Simulation summary

Within r2SCANh, ZnSnAsP (I212121) is found to have a calculated band gap of 1.27 eV.

LiScPb (F-43m) was studied in DFT-r2SCAN, where its density equals 5.60 g/cm³, its energy above competing phases equals 154 meV/atom and its cohesive energy equals 3.20 eV/atom.

Within HSE06+D3, KPbNbTcO6 (F-43m) is found to have a volume of 12.3 Å³ per atom.

MnTaO4 (P2/c) was studied in DFT-PBE, where its volume equals 11.2 Å³ per atom.

LiTlPo (P63mc) was studied in DFT-HSE06, where its calculated least direct gap equals 0.82 eV.

In experiments on SbOF (Pnma), the volume is 16.62 Å³/atom (diffraction). SbOF (antimony(III) oxyfluoride) (Cmcm) was studied in DFT-PBE, where its volume equals 19.6 Å³ per atom.

Within r2SCAN+rVV10, Al3V(OH)12 (P1) is found to have an energy of formation of -1.83 eV per atom.

Within r2SCAN+rVV10, SmBiS (P4/nmm) is found to have a volume of 28.2 Å³ per atom.

Cs2NiSb2 (Imma) was studied in DFT-HSE06, where its calculated band gap equals 1.29 eV.

Within r2SCAN+rVV10, CuAlCl4 (cuprous aluminum tetrachloride) (P3_121) is found to have a net moment of 0.00 μB per atom.

K3Mn2O8 (R-3m) was studied in DFT-r2SCAN, where its energy of formation equals -1.73 eV per atom.

Gd(NO3)(OH)2 (P2_1) was studied in r2SCAN+rVV10, where its density equals 4.77 g/cm³, its energy above competing phases equals -48 meV/atom and its cohesive energy equals 4.77 eV/atom.

Tl3OI (Pm-3m) was studied in r2SCAN+rVV10, where its calculated band gap equals 0.00 eV.

Sr3SbBr3 (R-3c) was studied in HSEsol, where its calculated least direct gap equals 0.85 eV, its calculated band gap with spin-orbit coupling equals 0.83 eV, its density equals 4.43 g/cm³ and its energy above competing phases equals 71 meV/atom.

ZnMnF5 (C2/c) was studied in r2SCAN+U, where its net moment equals 0.00 μB per atom.

PSI3 (P2_1/m) was studied in r2SCAN+D4, where its density equals 3.45 g/cm³ and its energy above competing phases equals 62 meV/atom.

ZrTeSe (P3m1) was studied in r2SCAN+D4, where its density equals 5.70 g/cm³ and its energy above competing phases equals 2 meV/atom.

Within an optimally tuned hybrid (PBE-based, with a spin-orbit correction), PaOCl3 (C2/m) is found to have a calculated excess of the least direct gap over the band gap, by the optimally tuned hybrid of 0.04 eV.

LiAgIn2Se4 (I-4) was studied in DFT-HSE06, where its calculated band gap equals 1.81 eV.

YRhP (P-62m) was studied in DFT-PBE, where its net moment equals 0.00 μB per atom.

Mn(HCO3)2 (C2/c) was studied in r2SCAN+U+rVV10, where its lead of parallel spins over the best other order equals -4 meV per magnetic atom.

Ti3Mo2As4 (C2/m) was studied in DFT-r2SCAN, where its energy of formation equals -0.67 eV per atom.

Within DFT-r2SCAN, La3HfSb2As3 (P6_3/mcm) is found to have a volume of 26.5 Å³ per atom.

LiGdCl4 (I4_1/a) was studied in DFT-HSE06, where its calculated least direct gap equals 5.82 eV.

Within HSEsol, AgBiSn2Se4 (R3m) is found to have an energy of formation of -0.35 eV per atom.

Within DFT-r2SCAN, UBe2Si2 (C2/m) is found to have a volume of 16.0 Å³ per atom.

Within r2SCAN+rVV10, Rb4Ru3Cl12 (R-3m) is found to have a calculated least direct gap of 0.69 eV.

Within DFT-r2SCAN, Pt8B (Fm-3m) is found to have a bulk modulus of 254 GPa.

Ce2PtIn8 (P4/mmm) was studied in DFT-r2SCAN, where its bulk modulus equals 65 GPa.

Within DFT-PBE, Rh3Sn (I4/mmm) is found to have a volume of 15.5 Å³ per atom.

As measured, HfB2 (P6/mmm) has a shear modulus of 236 GPa (hexagonal, average shear modulus) and a Young's modulus of 480 GPa (hexagonal). AlB2-type HfB2 (P6/mmm) was studied in DFT-PBE, where its shear modulus equals 241 GPa and its Young's modulus equals 546 GPa.

Within DFT-r2SCAN, Fe4Ni5Ge3 (I-4m2) is found to have an energy of formation of -0.14 eV per atom.